{"compound": "Cs4K3Ge13", "space_group": "P3m1", "method": "DFT (r2SCAN)", "net moment [μB/atom]": 0.0}
{"compound": "hafnon (hafnium silicate)", "method": "hybrid DFT (HSE06)", "volume [Å³/atom]": 11, "lab value": "volume 10.73 Å³/atom (diffraction)"}
{"compound": "HfCo2Ni", "space_group": "P4/mmm", "method": "a learned potential, on a structure that the potential relaxed and DFT didn't", "volume by a learned potential, on a structure that it relaxed and DFT didn't [Å³ per atom]": 12.78, "formation energy by a learned potential, on a structure that it relaxed and DFT didn't [eV per atom]": -0.283, "energy above rivals by a learned potential, on a structure that it relaxed and DFT didn't [meV per atom]": 77}
{"compound": "TiV4MoO9", "space_group": "P3", "method": "hybrid DFT (HSE06)", "net moment [μB/atom]": 0.1}
{"compound": "Al16Hf7GeO40", "space_group": "Pmm2", "method": "r²SCAN0", "net moment [μB/atom]": 0.0}
{"compound": "Ca2Fe2O5", "space_group": "Ima2", "method": "hybrid DFT (HSE06)", "theoretical least direct gap [eV]": 3.32}
{"compound": "KAcMnWO6", "space_group": "Pc", "method": "hybrid DFT (HSE06)", "volume [Å³/atom]": 13}
{"compound": "Lu2Si2O7", "space_group": "P43212", "method": "DD-r²SCANH with spin-orbit coupling", "excess of the least direct gap over the band gap by DD-r2SCANH [eV]": 0.12}
{"compound": "MgZnO2", "space_group": "P2/m", "system": "(11-1) surface", "method": "DFT (r2SCAN)", "remark": "perhaps lowered by a distortion", "surface energy [J/m2]": 0.8}
{"compound": "Gd4SiO4(AsO4)3", "space_group": "P-4m2", "method": "DFT (r2SCAN)", "volume [Å³/atom]": 13}
{"compound": "Al2SnF8", "space_group": "P2/c", "method": "DFT (r2SCAN)", "density [g/cm³]": 3.72, "energy above competing phases [meV/atom]": 21, "cohesive energy [eV/atom]": 5.04}
{"compound": "Nb3V", "space_group": "Fm-3m", "method": "r²SCAN+rVV10", "volume [Å³/atom]": 17}
{"compound": "Ba4Sr4Ca4H5F19", "space_group": "C2", "method": "hybrid DFT (HSE06)", "theoretical band gap [eV]": 6.0}
{"compound": "Sn(AsO4)(OH)·H2O", "space_group": "P-1", "method": "DFT (r2SCAN)", "net moment [μB/atom]": 0.0}
{"compound": "KCa2Ni2Os4P6", "space_group": "I4/mmm", "method": "DFT (r2SCAN)", "net moment [μB/atom]": 0.0}
{"compound": "LiRhAl2", "space_group": "Fm-3m", "method": "r²SCAN+rVV10", "volume [Å³/atom]": 13, "lab value": "volume 13.35 Å³/atom (diffraction)"}
{"compound": "LaMgCo4", "space_group": "F-43m", "method": "DFT (r2SCAN)", "energy of formation [eV/atom]": 0.1}
{"compound": "Rb2NaGdH6", "space_group": "Fm-3m", "method": "r²SCAN+U, at the ground state's structure", "estimated depth of Ce³⁺'s 5d level below the conduction band [eV]": 0.50}
{"compound": "SiC (silicon carbide)", "space_group": "Aem2", "method": "a calculation of effective masses (r²SCAN on HSE06's structure, without spin-orbit coupling)", "distance from the electrons' edge to the other spin's [eV]": 0.00, "electrons' distance to the next band at their edge [eV]": 1.34, "holes' least distance to the next band, among the states near their edge [eV]": 0.00, "hole mass in the lightest direction [mₑ]": 0.96, "hole mass in the heaviest direction [mₑ]": 1.35, "distance from the holes' edge to the other spin's [eV]": 0.00, "lab value": "SiC (alpha, wurtzite, P63mc): hole mass 1 m_e (300 K)"}
{"compound": "Ti2TcO6", "space_group": "P42/mnm", "method": "r²SCAN+U", "net moment [μB/atom]": 0.0}
{"compound": "EuMg7Ga8Al8O32", "space_group": "C2", "method": "DFT (r2SCAN)", "volume [Å³/atom]": 10}
{"compound": "La10Si8O3", "space_group": "P6/mmm", "method": "DFT (r2SCAN)", "volume [Å³/atom]": 23, "lab value": "volume 23.25 Å³/atom (298 K, diffraction)"}
{"compound": "Zn3Ta2O8 (111)", "space_group": "C2/c", "method": "DFT (r2SCAN)", "surface energy [J/m2]": 0.9}
{"compound": "NbAlB", "space_group": "Cmcm", "method": "DFT (r2SCAN)", "volume [Å³/atom]": 13}